Computed values

PBE predicts that HoAs (Fm-3m) has a cell parameter a of 5.830 Å, a density ρ of 8.040 g/cm³ and a nearest-neighbor distance averaged over all atoms of 2.915 Å. In experiments on HoAs (Fm-3m), a = 5.771 Å (NaCl type).
PET-OMAD-S (machine-learned potential) gives tetragonal potassium chlorostannate (under biaxial strain of +2.4% in the (001) plane) an average volume per atom of 28.2 A^3/atom. As measured, unstrained K2SnCl6 (P4/mnc) has a volume of 27.61 Å³/atom (diffraction).
r2SCAN gives Ti2KCP (P4mm) an E_form of -0.59 eV atom⁻¹.
rev-vdW-DF2 predicts that Hg4CdS5 (I-4m2) (remark: doubtful) has a stiffness matrix element C44 of 20.56 GPa, a Poisson's ratio (Hill) of 0.389, a polycrystalline longitudinal elastic wave velocity vl of 3.249 km s⁻¹, a shear sound speed (polycrystalline) of 1.386 km s⁻¹ and a Debye temperature from elastic wave velocities of 156.1 K.
PBEsol+D3(BJ) predicts that ZnSiCl6 (P3) (remark: doubtful: it includes the strain energy of another functional's geometry) has an E_form of -1.09 eV atom⁻¹.
PBEsol gives NiCu (Pm-3m) an E_form of 0.09 eV atom⁻¹.
SevenNet-l3i5 (machine-learned potential) gives Hf2Zr3CN4 (R-3m) (remark: without LO-TO splitting) an ω_max(Γ) of 581 cm-1.
PBE+D3(BJ) predicts that In3As2Sb (I-4m2) has an average volume per atom of 30.4 A^3/atom.
LDA predicts that CsCl-type RhY (under uniaxial strain of -2.25% in the [001] direction) has a density of states N(E) averaged over approximately EF ± 0.2 eV of 0.496 states/eV per atom, a strain energy of 1.289 meV per atom and a tension-positive uniaxial stress of -1.851 GPa.
PBEsol predicts that PbSc2ZrO6 (I-42m) (on the lattice of PbAl2ZrO6) has a calculated lowest direct band-gap energy E_dir of 2.761 eV.
LDA predicts that lead(II) titanate (Pm-3m) (cell parameters taken from PbZrO3) (remark: doubtful) has a harmonic mean of the directional hole effective masses of 1.758 mₑ.
LDA gives Mo2V2S7Se (Pm) (-2% uniaxial strain along [001]) a density of states N(E) averaged over approximately EF ± 0.4 eV of 0.409 states/eV per atom, a largest atomic spin magnetic moment of 0.000 Bohr magnetons and a degree of spin polarisation around EF of -15.85 %.
PBEsol predicts that CaCdMg2Se4 (Cm) (under biaxial strain of +1% in the (001) plane) (remark: doubtful) has a harmonic mean of the directional hole effective masses of 0.760 mₑ.
r2SCAN gives GeTiO4 (P312) (+1% biaxial strain parallel to (0001), zero out-of-plane strain) a me* of 1.96 mₑ.
PBEsol gives Pd5Ca (P6/mmm) (cell parameters taken from SrPd5) a calculated E_gap of 0.00 eV.
PBEsol gives yttrium orthoscandate (P3m1) an E_form of -3.58 eV atom⁻¹.
PET-OMAD-S (machine-learned potential) predicts that Zr3HfN4 (P-3m1) (P-3m1 ordering, 12% unlike pairs) has an E_form of -1.93 eV atom⁻¹.
PBEsol gives AlBiO3 (R3m) (under biaxial strain of +1.5% in the (0001) plane) a cell parameter a of 5.436 Å, a unit-cell parameter c of 6.676 Å, a density ρ of 8.281 g/cm³, a nearest-neighbor distance averaged over all atoms of 1.954 Å, a d_min(Bi–first shell) of 2.263 Å and a maximum first-shell bond length around bismuth of 2.263 Å. Experimentally, unstrained AlBiO3 (perovskite, R3c) has a density of 8.201 g/cm³ (from unit-cell volume).
LDA predicts that diindium trioxide (P-4m2) (remark: doubtful) has a density of states N(E) averaged over approximately EF ± 0.2 eV of 0.133 states/eV per atom.
CHGNet 0.3.0 (machine-learned potential) predicts that RhCo (P4/mmm) has an average volume per atom of 12.6 A^3/atom.
WC gives Pb2TiHfO6 (P4/mmm) an average volume per atom of 13.1 A^3/atom.
MS2 predicts that Hf2SnSiO8 (P2) has an E_form of -2.96 eV atom⁻¹.
PBE predicts that RuNbO4 (Cmmm) (+2.4% uniaxial strain along [010]) has a density of states N(E) averaged over approximately EF ± 0.2 eV of 0.757 states/eV per atom.
PBE predicts that 4H-carborundum (P63mc) (at 10 GPa) has a static εr of 10.3. In experiments on SiC (4H, P63mc) at ambient pressure, the static permittivity is 9.66 (300 K).